{"compound": "wurtzite AlP", "space_group": "P63mc", "system": "-0.8% biaxial strain in the (0001) plane", "method": "DFT (r2SCAN)", "strain perpendicular to the (0001) plane [%]": 0.379}
{"compound": "hexagonal Au2Ga3Y", "space_group": "P6/mmm", "method": "HSEsol", "calculated band gap [eV]": 0.00}
{"compound": "CdCl3", "space_group": "C2", "method": "DD-PBE0", "calculated band gap [eV]": 5.83}
{"compound": "tetragonal In4S3Sn", "space_group": "I4/mmm", "method": "DFT (PBEsol)", "average DOS within approximately ±0.2 eV of the Fermi level [states/eV per atom]": 0.257, "Hill-averaged shear modulus GH [GPa]": 28.07, "modulus of elasticity (Hill average) [GPa]": 73.38, "elastic tensor component C11 [GPa]": 113.4, "elastic tensor component C12 [GPa]": 35.49, "elastic tensor component C13 [GPa]": 34.78}
{"compound": "PtPdTe4", "space_group": "P-3m1", "method": "DFT (r2SCAN)", "volume [Å³ per atom]": 25.5}
{"compound": "rhombohedral AlLiO2", "space_group": "R-3m", "method": "MACE-MPA-0 (machine-learned potential)", "formation energy [eV/atom]": -2.62, "experimental value": "AlLiO2 (γ, P41212): formation enthalpy -1188.7 kJ/mol (298.15 K, solution calorimetry)"}
{"compound": "rhombohedral As6Ga5In3P2", "space_group": "R3m", "method": "MACE-MPA-0 (machine-learned potential)", "frequency of the lowest Γ-point optical mode (negative values denote imaginary frequencies) [cm^-1]": 24.85}
{"compound": "CuAu2In", "space_group": "P4/mmm", "method": "hybrid DFT (HSE06)", "average DOS within approximately ±0.2 eV of the Fermi level [states/eV per atom]": 0.231, "mean carrier speed at the Fermi energy [10⁵ m/s]": 14.22}
{"compound": "hexagonal CdPRb", "space_group": "P63/mmc", "method": "DFT (PBEsol)", "bulk modulus [GPa]": 33}
{"compound": "cubic AlCu2Ti", "space_group": "Fm-3m", "method": "vdW-DF3-opt2", "frequency of the lowest Γ-point optical mode (negative values denote imaginary frequencies) [cm^-1]": 143.8}
{"compound": "rhombohedral FeIr4", "space_group": "R-3m", "method": "r²SCAN-L", "magnetic moment [μ_B/atom]": 0.57}
{"compound": "In2Al2P3Sb", "space_group": "Cm", "method": "r²SCAN+SOC", "remark": "doubtful: it includes the strain energy of another functional's geometry", "formation energy [eV/atom]": -0.44}
{"compound": "tetragonal Ni3W", "space_group": "I4/mmm", "system": "external pressure of 5 GPa", "method": "hybrid DFT (HSE06)", "remark": "without LO-TO splitting", "ω_max(Γ) [cm^-1]": 286}
{"compound": "Rb2Na2MgZn3As4", "space_group": "Fmm2", "system": "at 4.5 GPa", "method": "r²SCAN+D3(BJ)", "volume [Å³ per atom]": 21.6}
{"compound": "orthorhombic AuCaSnZn2", "space_group": "Fmm2", "method": "N12", "average DOS within approximately ±0.4 eV of the Fermi level [states/eV per atom]": 0.417}
{"compound": "monoclinic Al3C2NTi6", "space_group": "Cm", "method": "MACE-MPA-0 (machine-learned potential)", "volume [Å³ per atom]": 13.6}
{"compound": "orthorhombic NiSi", "space_group": "Pmmn", "method": "hybrid DFT (HSE06)", "volume [Å³ per atom]": 11.3, "experimental value": "NiSi (Pnma): volume 12.10 Å³/atom (diffraction)"}
{"compound": "monoclinic Au9NiPt2", "space_group": "C2/m", "system": "-1.5% (001) biaxial strain", "method": "hybrid DFT (HSE06)", "calculated band gap [eV]": 0.00}
{"compound": "monoclinic Hf2S2Se4W", "space_group": "C2", "method": "hybrid DFT (HSE06)", "calculated band gap [eV]": 0.00}
{"compound": "tetragonal Fe2Pd2Sc3Zr", "space_group": "I4mm", "method": "DFT (r2SCAN)", "volume [Å³ per atom]": 16.5}
{"compound": "trigonal MnNiPdS6", "space_group": "P312", "method": "hybrid DFT (HSE06)", "remark": "not the ground state", "largest local magnetic moment (spin contribution) [Bohr magnetons]": 3.312}
{"compound": "orthorhombic AlCuGaO4", "space_group": "Imma", "method": "hybrid DFT (HSE06)", "volume [Å³ per atom]": 9.8}
{"compound": "trigonal Ba2MnSe6Ti", "space_group": "P-3m1", "method": "hybrid DFT (HSE06)", "remark": "not the ground state", "average DOS within approximately ±0.2 eV of the Fermi level [states/eV per atom]": 0.139, "spin polarization ratio near the Fermi energy [%]": 85.65, "largest local magnetic moment (spin contribution) [Bohr magnetons]": 3.708}
{"compound": "rhombohedral Mo3Sn2V3", "space_group": "R32", "system": "at the lattice parameters of V3Mo3Ge2", "method": "LAK", "average DOS within approximately ±0.2 eV of the Fermi level [states/eV per atom]": 0.398}
{"compound": "monoclinic LaN4Sr", "space_group": "C2", "method": "DFT (PBEsol)", "bulk modulus [GPa]": 87}
{"compound": "LuAlTa2O8", "space_group": "P2/m", "method": "MACE-MPA-0 (machine-learned potential)", "Hill-averaged shear modulus GH [GPa]": 96.95, "modulus of elasticity (Hill average) [GPa]": 249.9, "isotropic Poisson ratio (VRH)": 0.289, "longitudinal acoustic velocity (polycrystalline average) [km/s]": 6.315, "vt (polycrystal) [km/s]": 3.442, "Debye temperature from elastic wave velocities [K]": 503.5}
{"compound": "tetragonal KMg2P2Rb", "space_group": "P4mm", "method": "DFT (r2SCAN)", "remark": "without LO-TO splitting", "ω_max(Γ) [cm^-1]": 345}
{"compound": "W2MoS4Se2", "space_group": "P-6m2", "method": "optB86b-vdW", "remark": "doubtful: it includes the strain energy of another functional's geometry", "formation energy [eV/atom]": -0.85}
{"compound": "InAlPAs", "space_group": "R3m", "system": "+0.5% biaxial strain in the (0001) plane", "method": "DFT (PBEsol)", "E(ε) − E(0) [meV/atom]": 0.535, "direction-averaged in-plane stress σip (positive for tension) [GPa]": 0.729}
{"compound": "tetragonal In3Zr", "space_group": "I4/mmm", "system": "-1.2% (001) biaxial strain", "method": "DFT (PBEsol)", "average DOS within approximately ±0.2 eV of the Fermi level [states/eV per atom]": 0.328, "mean carrier speed at the Fermi energy [10⁵ m/s]": 6.706, "E(ε) − E(0) [meV/atom]": 3.995, "direction-averaged in-plane stress σip (positive for tension) [GPa]": -2.590}
{"compound": "Hg3ZnSeSTe2", "space_group": "Amm2", "method": "hybrid DFT (HSE06)", "reciprocal of the direction-averaged inverse hole effective mass [m0]": 0.086, "E_mix (ref. Hg3ZnSe2Te2 and Hg3ZnS2Te2, both Amm2) [meV/atom]": -2.904}
{"compound": "cubic Ca6O8Sn", "space_group": "Fm-3m", "method": "r²SCAN+D3(BJ)", "reciprocal of the direction-averaged inverse hole effective mass [m0]": 1.127}